DFT results

| crystal | symmetry | system | method | remark | result | experiment |
|---|---|---|---|---|---|---|
| MgZnNi3O8 | R-3m | temperature: 300 | r2SCAN+U | - | largest principal value of the r2SCAN+U BTE lattice thermal conductivity tensor at room temperature 24.36 W/m·K; average κL at room temperature without isotope scattering (r2SCAN+U, phonon BTE) 19.24 W/m·K; four-phonon scattering fraction for heat-carrying modes at room temperature from the Boltzmann transport equation with r2SCAN+U 5.3 %; mean free path at which the normalized cumulative κph reaches 0.5 at room temperature in r²SCAN+U BTE calculations 53.2 nm; r2SCAN+U phonon thermal conductivity in the a direction at room temperature from Boltzmann transport theory 24.36 W/m·K; lattice contribution to the thermal conductivity along b at room temperature (Peierls–Boltzmann equation, r2SCAN with a Hubbard U correction) 24.36 W/m·K | - |
| Cu5As3O12 | #15 | temperature: 300 | r2SCAN+U | without scattering by spins | largest principal value of the r2SCAN+U BTE lattice thermal conductivity tensor at room temperature 3.00 W/m·K; average κL at room temperature without isotope scattering (r2SCAN+U, phonon BTE) 2.03 W/m·K; r2SCAN+U phonon thermal conductivity in the a direction at room temperature from Boltzmann transport theory 2.43 W/m·K; lattice contribution to the thermal conductivity along b at room temperature (Peierls–Boltzmann equation, r2SCAN with a Hubbard U correction) 2.15 W/m·K; κph ∥ c (300 K, BTE, r2SCAN with Hubbard U) 0.95 W/m·K | - |
| CuPdO2 | Pmna | temperature: 300 | r2SCAN+U | without scattering by spins | largest principal value of the r2SCAN+U BTE lattice thermal conductivity tensor at room temperature 63.00 W/m·K; average κL at room temperature without isotope scattering (r2SCAN+U, phonon BTE) 63.78 W/m·K; r2SCAN+U phonon thermal conductivity in the a direction at room temperature from Boltzmann transport theory 58.50 W/m·K; lattice contribution to the thermal conductivity along b at room temperature (Peierls–Boltzmann equation, r2SCAN with a Hubbard U correction) 58.40 W/m·K; κph ∥ c (300 K, BTE, r2SCAN with Hubbard U) 63.00 W/m·K | - |
| TiMg2Cl6 | #162 | temperature: 300, grain: 20 | r2SCAN+U+rVV10 | without scattering by spins | largest principal value of the r2SCAN+U BTE lattice thermal conductivity tensor at room temperature 8.41 W/m·K; average κL at room temperature without isotope scattering (r2SCAN+U, phonon BTE) 6.18 W/m·K; r2SCAN+U phonon thermal conductivity in the a direction at room temperature from Boltzmann transport theory 8.41 W/m·K; lattice contribution to the thermal conductivity along b at room temperature (Peierls–Boltzmann equation, r2SCAN with a Hubbard U correction) 8.41 W/m·K; κph ∥ c (300 K, BTE, r2SCAN with Hubbard U) 1.37 W/m·K | - |
| trirutile VTa2O6 | - | temperature: 300 | r2SCAN+U | without scattering by spins | largest principal value of the r2SCAN+U BTE lattice thermal conductivity tensor at room temperature 10.12 W/m·K; average κL at room temperature without isotope scattering (r2SCAN+U, phonon BTE) 9.74 W/m·K; r2SCAN+U phonon thermal conductivity in the a direction at room temperature from Boltzmann transport theory 10.12 W/m·K; lattice contribution to the thermal conductivity along b at room temperature (Peierls–Boltzmann equation, r2SCAN with a Hubbard U correction) 10.12 W/m·K; κph ∥ c (300 K, BTE, r2SCAN with Hubbard U) 8.93 W/m·K | - |
| V2TiO7 | #2 | temperature: 300 | r2SCAN+U | - | largest principal value of the r2SCAN+U BTE lattice thermal conductivity tensor at room temperature 2.13 W/m·K; average κL at room temperature without isotope scattering (r2SCAN+U, phonon BTE) 1.71 W/m·K; four-phonon scattering fraction for heat-carrying modes at room temperature from the Boltzmann transport equation with r2SCAN+U 36.9 %; mean free path at which the normalized cumulative κph reaches 0.5 at room temperature in r²SCAN+U BTE calculations 2.9 nm; r2SCAN+U phonon thermal conductivity in the a direction at room temperature from Boltzmann transport theory 1.50 W/m·K; lattice contribution to the thermal conductivity along b at room temperature (Peierls–Boltzmann equation, r2SCAN with a Hubbard U correction) 1.46 W/m·K | - |
| Er3Ni2Sb3O14 | C2 | temperature: 300 | r2SCAN+U | without scattering by spins | largest principal value of the r2SCAN+U BTE lattice thermal conductivity tensor at room temperature 3.05 W/m·K; average κL at room temperature without isotope scattering (r2SCAN+U, phonon BTE) 2.69 W/m·K; r2SCAN+U phonon thermal conductivity in the a direction at room temperature from Boltzmann transport theory 2.98 W/m·K; lattice contribution to the thermal conductivity along b at room temperature (Peierls–Boltzmann equation, r2SCAN with a Hubbard U correction) 2.36 W/m·K; κph ∥ c (300 K, BTE, r2SCAN with Hubbard U) 2.97 W/m·K | - |
| AlVO4 (aluminium orthovanadate) | #63 | temperature: 300 | r2SCAN+U | - | largest principal value of the r2SCAN+U BTE lattice thermal conductivity tensor at room temperature 25.47 W/m·K; average κL at room temperature without isotope scattering (r2SCAN+U, phonon BTE) 22.37 W/m·K; four-phonon scattering fraction for heat-carrying modes at room temperature from the Boltzmann transport equation with r2SCAN+U 3.2 %; mean free path at which the normalized cumulative κph reaches 0.5 at room temperature in r²SCAN+U BTE calculations 46.7 nm; r2SCAN+U phonon thermal conductivity in the a direction at room temperature from Boltzmann transport theory 25.47 W/m·K; lattice contribution to the thermal conductivity along b at room temperature (Peierls–Boltzmann equation, r2SCAN with a Hubbard U correction) 21.74 W/m·K | - |
| TiRhSbO6 | #102 | temperature: 300 | r2SCAN+U | - | largest principal value of the r2SCAN+U BTE lattice thermal conductivity tensor at room temperature 24.26 W/m·K; average κL at room temperature without isotope scattering (r2SCAN+U, phonon BTE) 22.65 W/m·K; four-phonon scattering fraction for heat-carrying modes at room temperature from the Boltzmann transport equation with r2SCAN+U 3.0 %; mean free path at which the normalized cumulative κph reaches 0.5 at room temperature in r²SCAN+U BTE calculations 95.5 nm; r2SCAN+U phonon thermal conductivity in the a direction at room temperature from Boltzmann transport theory 21.52 W/m·K; lattice contribution to the thermal conductivity along b at room temperature (Peierls–Boltzmann equation, r2SCAN with a Hubbard U correction) 21.52 W/m·K | - |
| Cu2BaGeO4 | #142 | temperature: 300 | r2SCAN+U | - | largest principal value of the r2SCAN+U BTE lattice thermal conductivity tensor at room temperature 2.04 W/m·K; average κL at room temperature without isotope scattering (r2SCAN+U, phonon BTE) 1.53 W/m·K; four-phonon scattering fraction for heat-carrying modes at room temperature from the Boltzmann transport equation with r2SCAN+U 10.5 %; mean free path at which the normalized cumulative κph reaches 0.5 at room temperature in r²SCAN+U BTE calculations 6.2 nm; r2SCAN+U phonon thermal conductivity in the a direction at room temperature from Boltzmann transport theory 1.27 W/m·K; lattice contribution to the thermal conductivity along b at room temperature (Peierls–Boltzmann equation, r2SCAN with a Hubbard U correction) 1.27 W/m·K | - |
| VMg3O4 | #65 | temperature: 300, grain: 20 | r2SCAN+U | without scattering by spins | largest principal value of the r2SCAN+U BTE lattice thermal conductivity tensor at room temperature 34.76 W/m·K; average κL at room temperature without isotope scattering (r2SCAN+U, phonon BTE) 32.91 W/m·K; r2SCAN+U phonon thermal conductivity in the a direction at room temperature from Boltzmann transport theory 27.68 W/m·K; lattice contribution to the thermal conductivity along b at room temperature (Peierls–Boltzmann equation, r2SCAN with a Hubbard U correction) 30.82 W/m·K; κph ∥ c (300 K, BTE, r2SCAN with Hubbard U) 34.76 W/m·K | - |
| NiMgO2 | #166 | temperature: 300 | r2SCAN+U | without scattering by spins | largest principal value of the r2SCAN+U BTE lattice thermal conductivity tensor at room temperature 26.80 W/m·K; average κL at room temperature without isotope scattering (r2SCAN+U, phonon BTE) 26.66 W/m·K; r2SCAN+U phonon thermal conductivity in the a direction at room temperature from Boltzmann transport theory 26.80 W/m·K; lattice contribution to the thermal conductivity along b at room temperature (Peierls–Boltzmann equation, r2SCAN with a Hubbard U correction) 26.80 W/m·K; κph ∥ c (300 K, BTE, r2SCAN with Hubbard U) 21.80 W/m·K | - |
| VMg4O5 | #87 | temperature: 300, grain: 20 | r2SCAN+U | without scattering by spins | largest principal value of the r2SCAN+U BTE lattice thermal conductivity tensor at room temperature 34.03 W/m·K; average κL at room temperature without isotope scattering (r2SCAN+U, phonon BTE) 35.02 W/m·K; r2SCAN+U phonon thermal conductivity in the a direction at room temperature from Boltzmann transport theory 32.95 W/m·K; lattice contribution to the thermal conductivity along b at room temperature (Peierls–Boltzmann equation, r2SCAN with a Hubbard U correction) 32.95 W/m·K; κph ∥ c (300 K, BTE, r2SCAN with Hubbard U) 34.03 W/m·K | - |
| Pd2NiCdO6 | #65 | temperature: 300 | r2SCAN+U | - | largest principal value of the r2SCAN+U BTE lattice thermal conductivity tensor at room temperature 40.59 W/m·K; average κL at room temperature without isotope scattering (r2SCAN+U, phonon BTE) 35.21 W/m·K; four-phonon scattering fraction for heat-carrying modes at room temperature from the Boltzmann transport equation with r2SCAN+U 7.2 %; mean free path at which the normalized cumulative κph reaches 0.5 at room temperature in r²SCAN+U BTE calculations 202.0 nm; r2SCAN+U phonon thermal conductivity in the a direction at room temperature from Boltzmann transport theory 31.51 W/m·K; lattice contribution to the thermal conductivity along b at room temperature (Peierls–Boltzmann equation, r2SCAN with a Hubbard U correction) 29.44 W/m·K | - |
| WOF2 | #87 | temperature: 300 | r2SCAN+U | without scattering by spins | largest principal value of the r2SCAN+U BTE lattice thermal conductivity tensor at room temperature 11.47 W/m·K; average κL at room temperature without isotope scattering (r2SCAN+U, phonon BTE) 8.96 W/m·K; r2SCAN+U phonon thermal conductivity in the a direction at room temperature from Boltzmann transport theory 7.65 W/m·K; lattice contribution to the thermal conductivity along b at room temperature (Peierls–Boltzmann equation, r2SCAN with a Hubbard U correction) 7.65 W/m·K; κph ∥ c (300 K, BTE, r2SCAN with Hubbard U) 11.47 W/m·K | - |
| AuCo2CuO4 | #166 | temperature: 300 | r2SCAN+U | - | largest principal value of the r2SCAN+U BTE lattice thermal conductivity tensor at room temperature 75.40 W/m·K; average κL at room temperature without isotope scattering (r2SCAN+U, phonon BTE) 65.47 W/m·K; four-phonon scattering fraction for heat-carrying modes at room temperature from the Boltzmann transport equation with r2SCAN+U 7.5 %; mean free path at which the normalized cumulative κph reaches 0.5 at room temperature in r²SCAN+U BTE calculations 82.5 nm; r2SCAN+U phonon thermal conductivity in the a direction at room temperature from Boltzmann transport theory 75.40 W/m·K; lattice contribution to the thermal conductivity along b at room temperature (Peierls–Boltzmann equation, r2SCAN with a Hubbard U correction) 75.40 W/m·K | - |
| NiAs2O6 | P-31m | temperature: 300 | r2SCAN+U | without scattering by spins | largest principal value of the r2SCAN+U BTE lattice thermal conductivity tensor at room temperature 26.18 W/m·K; average κL at room temperature without isotope scattering (r2SCAN+U, phonon BTE) 22.71 W/m·K; r2SCAN+U phonon thermal conductivity in the a direction at room temperature from Boltzmann transport theory 26.18 W/m·K; lattice contribution to the thermal conductivity along b at room temperature (Peierls–Boltzmann equation, r2SCAN with a Hubbard U correction) 26.18 W/m·K; κph ∥ c (300 K, BTE, r2SCAN with Hubbard U) 15.18 W/m·K | - |
| cubic copper oxoselenite | - | temperature: 300 | r2SCAN+U | without scattering by spins | largest principal value of the r2SCAN+U BTE lattice thermal conductivity tensor at room temperature 0.77 W/m·K; average κL at room temperature without isotope scattering (r2SCAN+U, phonon BTE) 0.77 W/m·K; r2SCAN+U phonon thermal conductivity in the a direction at room temperature from Boltzmann transport theory 0.77 W/m·K; lattice contribution to the thermal conductivity along b at room temperature (Peierls–Boltzmann equation, r2SCAN with a Hubbard U correction) 0.77 W/m·K; κph ∥ c (300 K, BTE, r2SCAN with Hubbard U) 0.77 W/m·K | - |
| PdNi3Tl4O14 | #166 | temperature: 300 | r2SCAN+U | - | largest principal value of the r2SCAN+U BTE lattice thermal conductivity tensor at room temperature 4.56 W/m·K; average κL at room temperature without isotope scattering (r2SCAN+U, phonon BTE) 4.47 W/m·K; four-phonon scattering fraction for heat-carrying modes at room temperature from the Boltzmann transport equation with r2SCAN+U 16.5 %; mean free path at which the normalized cumulative κph reaches 0.5 at room temperature in r²SCAN+U BTE calculations 23.6 nm; r2SCAN+U phonon thermal conductivity in the a direction at room temperature from Boltzmann transport theory 4.39 W/m·K; lattice contribution to the thermal conductivity along b at room temperature (Peierls–Boltzmann equation, r2SCAN with a Hubbard U correction) 4.39 W/m·K | - |
| W2SrO6 | #60 | temperature: 300 | r2SCAN+U | without scattering by spins | largest principal value of the r2SCAN+U BTE lattice thermal conductivity tensor at room temperature 5.98 W/m·K; average κL at room temperature without isotope scattering (r2SCAN+U, phonon BTE) 4.37 W/m·K; r2SCAN+U phonon thermal conductivity in the a direction at room temperature from Boltzmann transport theory 3.20 W/m·K; lattice contribution to the thermal conductivity along b at room temperature (Peierls–Boltzmann equation, r2SCAN with a Hubbard U correction) 3.82 W/m·K; κph ∥ c (300 K, BTE, r2SCAN with Hubbard U) 5.98 W/m·K | - |
| NiO2 (nickel(IV) oxide) | #227 | temperature: 300 | r2SCAN+U | - | largest principal value of the r2SCAN+U BTE lattice thermal conductivity tensor at room temperature 96.01 W/m·K; average κL at room temperature without isotope scattering (r2SCAN+U, phonon BTE) 106.67 W/m·K; four-phonon scattering fraction for heat-carrying modes at room temperature from the Boltzmann transport equation with r2SCAN+U 2.0 %; mean free path at which the normalized cumulative κph reaches 0.5 at room temperature in r²SCAN+U BTE calculations 199.4 nm; r2SCAN+U phonon thermal conductivity in the a direction at room temperature from Boltzmann transport theory 96.01 W/m·K; lattice contribution to the thermal conductivity along b at room temperature (Peierls–Boltzmann equation, r2SCAN with a Hubbard U correction) 96.01 W/m·K | - |
| Al6Ni7SrO18 | #2 | temperature: 300 | r2SCAN+U | without scattering by spins | largest principal value of the r2SCAN+U BTE lattice thermal conductivity tensor at room temperature 5.32 W/m·K; average κL at room temperature without isotope scattering (r2SCAN+U, phonon BTE) 4.50 W/m·K; r2SCAN+U phonon thermal conductivity in the a direction at room temperature from Boltzmann transport theory 4.94 W/m·K; lattice contribution to the thermal conductivity along b at room temperature (Peierls–Boltzmann equation, r2SCAN with a Hubbard U correction) 4.45 W/m·K; κph ∥ c (300 K, BTE, r2SCAN with Hubbard U) 4.26 W/m·K | - |
| Ti2GdLaO7 | #4 | temperature: 300 | r2SCAN+U | without scattering by spins | largest principal value of the r2SCAN+U BTE lattice thermal conductivity tensor at room temperature 3.63 W/m·K; average κL at room temperature without isotope scattering (r2SCAN+U, phonon BTE) 2.95 W/m·K; r2SCAN+U phonon thermal conductivity in the a direction at room temperature from Boltzmann transport theory 3.63 W/m·K; lattice contribution to the thermal conductivity along b at room temperature (Peierls–Boltzmann equation, r2SCAN with a Hubbard U correction) 3.15 W/m·K; κph ∥ c (300 K, BTE, r2SCAN with Hubbard U) 2.11 W/m·K | - |
| CaCuPt2O6 | Cmmm | temperature: 300 | r2SCAN+U | without scattering by spins | largest principal value of the r2SCAN+U BTE lattice thermal conductivity tensor at room temperature 59.90 W/m·K; average κL at room temperature without isotope scattering (r2SCAN+U, phonon BTE) 40.57 W/m·K; r2SCAN+U phonon thermal conductivity in the a direction at room temperature from Boltzmann transport theory 33.23 W/m·K; lattice contribution to the thermal conductivity along b at room temperature (Peierls–Boltzmann equation, r2SCAN with a Hubbard U correction) 26.47 W/m·K; κph ∥ c (300 K, BTE, r2SCAN with Hubbard U) 59.90 W/m·K | - |
| Pd3CuO4 | #53 | temperature: 300 | r2SCAN+U | without scattering by spins | largest principal value of the r2SCAN+U BTE lattice thermal conductivity tensor at room temperature 58.34 W/m·K; average κL at room temperature without isotope scattering (r2SCAN+U, phonon BTE) 60.28 W/m·K; r2SCAN+U phonon thermal conductivity in the a direction at room temperature from Boltzmann transport theory 58.34 W/m·K; lattice contribution to the thermal conductivity along b at room temperature (Peierls–Boltzmann equation, r2SCAN with a Hubbard U correction) 50.53 W/m·K; κph ∥ c (300 K, BTE, r2SCAN with Hubbard U) 57.34 W/m·K | - |
| CoCuO2 | #194 | temperature: 300 | r2SCAN+U | - | largest principal value of the r2SCAN+U BTE lattice thermal conductivity tensor at room temperature 122.83 W/m·K; average κL at room temperature without isotope scattering (r2SCAN+U, phonon BTE) 124.25 W/m·K; four-phonon scattering fraction for heat-carrying modes at room temperature from the Boltzmann transport equation with r2SCAN+U 9.7 %; mean free path at which the normalized cumulative κph reaches 0.5 at room temperature in r²SCAN+U BTE calculations 137.8 nm; r2SCAN+U phonon thermal conductivity in the a direction at room temperature from Boltzmann transport theory 120.84 W/m·K; lattice contribution to the thermal conductivity along b at room temperature (Peierls–Boltzmann equation, r2SCAN with a Hubbard U correction) 120.84 W/m·K | - |
| CuCrO2 | P63/mmc | temperature: 300, grain: 1000 | r2SCAN+U | without scattering by spins | largest principal value of the r2SCAN+U BTE lattice thermal conductivity tensor at room temperature 79.84 W/m·K; average κL at room temperature without isotope scattering (r2SCAN+U, phonon BTE) 71.21 W/m·K; r2SCAN+U phonon thermal conductivity in the a direction at room temperature from Boltzmann transport theory 63.89 W/m·K; lattice contribution to the thermal conductivity along b at room temperature (Peierls–Boltzmann equation, r2SCAN with a Hubbard U correction) 63.89 W/m·K; κph ∥ c (300 K, BTE, r2SCAN with Hubbard U) 79.84 W/m·K | CuCrO2 (R-3m): thermal conductivity 5.5 W/(m K) (polycrystal, 300 K) |
| Ag2Mg2FeP3O12 | #15 | temperature: 300 | r2SCAN+U | without scattering by spins | largest principal value of the r2SCAN+U BTE lattice thermal conductivity tensor at room temperature 2.11 W/m·K; average κL at room temperature without isotope scattering (r2SCAN+U, phonon BTE) 1.75 W/m·K; r2SCAN+U phonon thermal conductivity in the a direction at room temperature from Boltzmann transport theory 1.90 W/m·K; lattice contribution to the thermal conductivity along b at room temperature (Peierls–Boltzmann equation, r2SCAN with a Hubbard U correction) 1.22 W/m·K; κph ∥ c (300 K, BTE, r2SCAN with Hubbard U) 2.07 W/m·K | - |
| V3NbO10 | #75 | temperature: 300 | r2SCAN+U | - | largest principal value of the r2SCAN+U BTE lattice thermal conductivity tensor at room temperature 4.71 W/m·K; average κL at room temperature without isotope scattering (r2SCAN+U, phonon BTE) 3.77 W/m·K; four-phonon scattering fraction for heat-carrying modes at room temperature from the Boltzmann transport equation with r2SCAN+U 10.0 %; mean free path at which the normalized cumulative κph reaches 0.5 at room temperature in r²SCAN+U BTE calculations 18.0 nm; r2SCAN+U phonon thermal conductivity in the a direction at room temperature from Boltzmann transport theory 4.71 W/m·K; lattice contribution to the thermal conductivity along b at room temperature (Peierls–Boltzmann equation, r2SCAN with a Hubbard U correction) 4.71 W/m·K | - |
| TaNi2BO6 | #62 | temperature: 300 | r2SCAN+U | without scattering by spins | largest principal value of the r2SCAN+U BTE lattice thermal conductivity tensor at room temperature 9.67 W/m·K; average κL at room temperature without isotope scattering (r2SCAN+U, phonon BTE) 8.83 W/m·K; r2SCAN+U phonon thermal conductivity in the a direction at room temperature from Boltzmann transport theory 9.67 W/m·K; lattice contribution to the thermal conductivity along b at room temperature (Peierls–Boltzmann equation, r2SCAN with a Hubbard U correction) 8.62 W/m·K; κph ∥ c (300 K, BTE, r2SCAN with Hubbard U) 7.87 W/m·K | - |
| SnTiTl4O6 | #11 | temperature: 300 | r2SCAN+U | - | largest principal value of the r2SCAN+U BTE lattice thermal conductivity tensor at room temperature 1.33 W/m·K; average κL at room temperature without isotope scattering (r2SCAN+U, phonon BTE) 0.90 W/m·K; four-phonon scattering fraction for heat-carrying modes at room temperature from the Boltzmann transport equation with r2SCAN+U 17.6 %; mean free path at which the normalized cumulative κph reaches 0.5 at room temperature in r²SCAN+U BTE calculations 4.9 nm; r2SCAN+U phonon thermal conductivity in the a direction at room temperature from Boltzmann transport theory 0.62 W/m·K; lattice contribution to the thermal conductivity along b at room temperature (Peierls–Boltzmann equation, r2SCAN with a Hubbard U correction) 1.33 W/m·K | - |
| CsCuO2 | Cmcm | temperature: 300 | r2SCAN+U | - | largest principal value of the r2SCAN+U BTE lattice thermal conductivity tensor at room temperature 11.70 W/m·K; average κL at room temperature without isotope scattering (r2SCAN+U, phonon BTE) 4.76 W/m·K; four-phonon scattering fraction for heat-carrying modes at room temperature from the Boltzmann transport equation with r2SCAN+U 18.0 %; mean free path at which the normalized cumulative κph reaches 0.5 at room temperature in r²SCAN+U BTE calculations 8.6 nm; r2SCAN+U phonon thermal conductivity in the a direction at room temperature from Boltzmann transport theory 1.11 W/m·K; lattice contribution to the thermal conductivity along b at room temperature (Peierls–Boltzmann equation, r2SCAN with a Hubbard U correction) 1.18 W/m·K | - |